DFT results

When the point defect Sb(S) (site 1 of 2) in AlGaS3 (R32, #155) (substituted fraction x = 1/24) is calculated with HSE06, the lattice constant a is 6.171 Å, the lattice constant c is 16.50 Å, the mean distance from the doped site to its 4 nearest neighbours is 2.669 Å and the change in volume per atom is 2.758 %.
When the point defect La(Y) in RhYH6 (R-3m, #166) (substituted fraction x = 1/8) is calculated with r2SCAN, the lattice constant a is 4.456 Å, the lattice constant c is 11.65 Å, the mean distance from the doped site to its 12 nearest neighbours is 2.535 Å and the change in volume per atom is 1.636 %.
We ran r2SCAN on CrHfAs (P-62m, #189) and found that its formation energy is -0.6 eV/atom.
When PtNi3 (P63/mmc, #194) is calculated with EAM (force field), the volume is 11 Å³/atom.
When a neutral Mg-on-Cu antisite in MgCu2Zn10 (P-1) (26-atom cell) is calculated with HSE06, the density of states within about 0.4 eV of the Fermi level is 0.273 states/eV per atom.
When a sheet of NbW2Mo2S10 is calculated with HSE12s, the theoretical widest gap near the Fermi level is 1.768 eV and the theoretical gap between filled and empty levels is 0.000 eV.
When the point defect As(Se) (next to 1 Ga and 3 V) in GaCoV3Se8 (R3m, #160) (substituted fraction x = 1/16) is calculated with PBEsol+DMFT, the largest lasting moment of a d shell in the paramagnet is 0.848 μB and the largest instantaneous moment of a d shell is 1.961 μB.
We ran rMS-RPBEl on the neutral point defect V(F) in cobalt(II) fluorosulfate (CoS2O6F2) (P-3, #147) (33-atom cell, μ_i = μ_i(pure element)) (remark: doubtful: it includes the strain energy of another functional's geometry) and found that its formation energy is 3.3 eV.
We ran PBEsol on IrRuLa4 (Cmmm, #65) (remark: without LO-TO splitting) and found that its highest zone-center phonon frequency is 169 cm-1.
We ran HSE06 on HfIn2Cl2Br4 (C2/m, #12) and found that its lattice constant a is 12.79 Å, its lattice constant b is 7.570 Å, its lattice constant c is 7.715 Å, its density is 4.401 g/cm³, its mean distance to the nearest neighbour is 2.725 Å and its β of the conventional cell is 126.2 °.
We ran vdW-DF-cx on Zr4C3P (R-3m, #166) and found that its density of states within about 0.2 eV of the Fermi level is 0.173 states/eV per atom.
When the point defect Cd(Ga) (12-fold site) in Ga5PtCa (P4/mmm, #123) (substituted fraction x = 1/20) is calculated with LDA, the density of states within about 0.4 eV of the Fermi level is 0.309 states/eV per atom.
When the neutral point defect V(Se) in PbAgSeF (P4/nmm, #129) (32-atom cell, μ_i = μ_i(pure element)) is calculated with PET-OMAD-S (machine-learned potential), the formation energy is 1.9 eV.
We ran TM on a (110) slab of In2AsSb (Pmc21, #26) (film thickness 15.4 Å) and found that its theoretical smallest direct gap is 0.544 eV. In the lab, InAs0.50Sb0.50 (alloy, zinc blende, F-43m) shows a band gap of 0.11 eV (film, 5 K, magneto-infrared transmission).
When Cd4CaSr3P6 (Cm, #8) is calculated with PBEsol+D3(BJ) (remark: doubtful: it includes the strain energy of another functional's geometry), the formation energy is -0.8 eV/atom.
We ran PBEsol on RhFe5 (C2/m, #12) and found that its longitudinal speed of sound in a polycrystal is 5.867 km/s, its transverse speed of sound in a polycrystal is 3.148 km/s and its elastic Debye temperature is 461.1 K.